cubic barium fluoride in #225, at 5 GPa; LAK; mean electron mass 0.50 electron masses
rutile tin dioxide in #136, at 8 GPa; GGA-PBEsol; mean electron mass 0.20 electron masses [measured: SnO2 (P42/mnm) at ambient pressure: electron mass = 0.3 m_e (density-of-states)]
wurtzite AlN in P63mc, +1% biaxial strain in the (10-10) plane, other dimensions held; PBE+D3(BJ); mean electron mass 0.31 electron masses
InAlP2 in #115, on the lattice of GaAlP2; DFT-LDA; mean electron mass 0.31 electron masses
ZnSe in F-43m, on the lattice of ZnS; LAK; mean electron mass 0.17 electron masses [measured: unstrained ZnSe (cubic, F-43m): electron mass = 0.16 m_e]
GaAlN2 in #160, +1.6% biaxial strain in the (0001) plane, other dimensions held; r2SCAN meta-GGA; mean electron mass 0.22 electron masses
SrMg2N2 in #164; GGA-PBEsol; mean electron mass 0.19 electron masses
beta-cristobalite silica in #122; DFT-LDA; mean electron mass 1.41 electron masses [measured: SiO2 (amorphous): electron mass = 0.5 m_e (film, tunnelling effective mass, thermally grown thin oxide, Fowler-Nordheim tunnelling)]
TlScSe2 in #140; vdW-DF2; mean electron mass 0.41 electron masses
gamma-copper(I) bromide; r2SCAN meta-GGA; mean electron mass 0.19 electron masses [measured: electron mass = 0.28 m_e]
OsAs2 in #58, on the lattice of FeAs2; GGA-PBEsol; mean electron mass 0.53 electron masses
Al2AsSb in #115, at 3 GPa; GGA-PBEsol; mean electron mass 0.16 electron masses
Ruddlesden-Popper Ba2SnO4 in I4/mmm, at 4.5 GPa; WC; mean electron mass 0.39 electron masses
Mg2SiO4 in Fd-3m; LDA+U; mean electron mass 0.41 electron masses
zinc-blende InP in F-43m; GGA-PBEsol; mean electron mass 0.04 electron masses [measured: electron mass = 0.08 m_e (300 K)]
ZnSiN2 in R3m; DFT-LDA; mean electron mass 0.24 electron masses
wurtzite zinc sulfide; GGA-PBEsol; mean electron mass 0.17 electron masses [measured: electron mass = 0.28 m_e (experimental value quoted from Madelung's 1992 compilation)]
wurtzite aluminum phosphide; LAK; mean electron mass 0.34 electron masses
CsCl-type CsBr in Pm-3m, at 4 GPa; PBEsol+D3; mean electron mass 0.27 electron masses
wurtzite cadmium sulfide; PBE+D3; mean electron mass 0.13 electron masses [measured: electron mass = 0.2 m_e (at Γ)]
wurtzite SiGe; GGA-PBE (remark: doubtful); mean electron mass 0.28 electron masses
K2Te (potassium telluride) in #225, +1% biaxial strain in the (001) plane; r2SCAN meta-GGA; mean electron mass 0.32 electron masses
ZnCO3 (zinc carbonate) in #167, on the lattice of CdCO3; GGA-PBEsol; mean electron mass 0.56 electron masses
half-Heusler ZrNiGe in F-43m; GGA-PBEsol; mean electron mass 0.64 electron masses